LaInO3 (Pnma): calculated and measured properties

Volume. Calculations give 15.71 Å³/atom with r2SCAN. Experiment gives 13.97 Å³/atom (295 K, diffraction).